Simulation summary

compound  symmetry  system  lab value  method  remark  result
TlAu2Sb  Pm  -  -  DFT (PBEsol)  -  ΔE_f 0.0 eV atom⁻¹
Ga2Al3N5  I4/mmm, tetragonal  strained +1.2% in shear between [110] and [001]  Ga2Al3N5 (alloy, P63mc): band gap = 5.0 eV (film, 10 K, band-edge photoluminescence peak)  TASK  -  computed smallest valence-to-conduction band gap at the same k-point 4.225 eV
Lu2C  P-3m1, trigonal  -  -  r²SCAN+D3(BJ)-ATM  -  cell volume per atom 21 Å³/atom
Nb5Ag  Cmmm, orthorhombic  -1.5% uniaxial deformation along [100]  -  DFT (PBEsol)  -  electronic DOS in a window of about ±0.2 eV centered on the Fermi energy 0.963 states/eV per atom; elastic strain energy 1.842 meV per atom; applied uniaxial stress (σ > 0 for tension) -2.221 GPa
ZrNbGe2Sb2  P4mm, tetragonal  -  -  HSE06 hybrid DFT  without LO-TO splitting  highest optical phonon frequency at Γ 251 cm^-1
C54 titanium disilicide  Fddd, orthorhombic  -2.4% biaxial strain parallel to (001)  unstrained TiSi2 (Fddd): volume = 14.14 Å³/atom (diffraction)  DFT (PBEsol)  -  cell volume per atom 13 Å³/atom
BaHfAs2  P63/mmc, hexagonal  -  -  r2SCAN meta-GGA  -  lattice parameter a 4.064 Å; unit-cell edge length c 14.77 Å; ρ 7.323 g/cm3; average nearest-neighbor distance 2.882 Å
Rh3Al5  P4mm, tetragonal  -  -  PET-OMat-S (machine-learned potential)  -  C44 18.86 GPa; isotropic Poisson ratio (VRH) 0.357; longitudinal wave velocity of the polycrystalline aggregate 5.265 km s⁻¹; transverse acoustic velocity v_T in polycrystalline form 2.486 km s⁻¹; Θ_D (elastic) 338.2 K